First-principles data

HSE gives a fluorine dopant on an oxygen site (site 3 of 8) in Y2TaNbO8 in #1 (sublattice concentration 1/24) a calculated max. energy gap near E_F of 4.709 eV and a calculated electronic gap between occupied and empty levels of 0.000 eV.
HSE12s predicts that ScInGaN3 in #5 has a calculated max. energy gap near E_F of 3.233 eV and a calculated electronic gap between occupied and empty levels of 3.233 eV.
DD-PBE0 gives an oxygen dopant on a sulfur site in Pt2SSe in #115 (sublattice concentration 1/8) a calculated max. energy gap near E_F of 0.603 eV and a calculated electronic gap between occupied and empty levels of 0.603 eV.
HSE gives Be2Cu4Sn2PS7 in #8 (dopants far apart) a calculated max. energy gap near E_F of 0.752 eV and a calculated electronic gap between occupied and empty levels of 0.000 eV.
OFR2 gives a chlorine dopant on an oxygen site (site 4 of 4) in Ba3Sn2O7 in #65 (sublattice concentration 1/14) a calculated max. energy gap near E_F of 1.131 eV and a calculated electronic gap between occupied and empty levels of 0.000 eV.
M08-HX predicts that a tellurium dopant on a selenium site (site 1 of 2) in Hf5S8Se2 in #156 (sublattice concentration 1/6) has a calculated max. energy gap near E_F of 3.167 eV and a calculated electronic gap between occupied and empty levels of 3.167 eV. As measured, undoped HfS1.6Se0.4 (alloy, P-3m1) has a band gap of 1.73 eV (300 K, optical absorption edge).
HSE gives a boron dopant on an arsenic site in enargite (Cu3AsS4) (sublattice concentration 1/4) a calculated max. energy gap near E_F of 1.147 eV and a calculated electronic gap between occupied and empty levels of 0.000 eV. Experiment gives undoped Cu3AsS4 (Pmn21) a band gap of 1.36 eV.
HISS gives LiSc2TaO6 in #146 a calculated max. energy gap near E_F of 6.848 eV and a calculated electronic gap between occupied and empty levels of 6.848 eV.
MS1 predicts that a neutral zinc-site vacancy (next to 1 Se and 3 Te) in Zn5SSe2Te2 in #8 (30-atom supercell) has a calculated max. energy gap near E_F of 1.309 eV and a calculated electronic gap between occupied and empty levels of 0.000 eV.
HSE gives a copper dopant on a cadmium site in Mg2Cd2Se3Te in #5 (sublattice concentration 1/8) a calculated max. energy gap near E_F of 1.381 eV, a calculated electronic gap between occupied and empty levels of 0.780 eV, a total spin magnetic moment of the cell of 1 μ_B and a largest single-site spin moment (m_max) of 0.388 μ_B.
BEEF-vdW gives Mg2Cd4S5Se in Cm a calculated max. energy gap near E_F of 1.773 eV and a calculated electronic gap between occupied and empty levels of 1.773 eV.
SCAN+rVV10 gives Ge substituting for Si in SiWO5 in C2/c (1 in 4) a calculated max. energy gap near E_F of 2.900 eV and a calculated electronic gap between occupied and empty levels of 2.900 eV.
HSE gives MgCdSi2P4 in #82 a calculated max. energy gap near E_F of 2.129 eV and a calculated electronic gap between occupied and empty levels of 2.129 eV.
HSE gives a neutral As-on-Sb antisite in In3GaAs3Sb in Pmm2 (32-atom cell) a calculated max. energy gap near E_F of 0.226 eV and a calculated electronic gap between occupied and empty levels of 0.226 eV.
HSE06+D3(BJ) predicts that a tellurium dopant on a selenium site (site 4 of 7) in HfSn3SSe7 in #156 (sublattice concentration 1/21) has a calculated max. energy gap near E_F of 1.042 eV and a calculated electronic gap between occupied and empty levels of 1.042 eV.
LDA gives BaSrNCl in #160 a calculated max. energy gap near E_F of 1.479 eV and a calculated electronic gap between occupied and empty levels of 1.479 eV.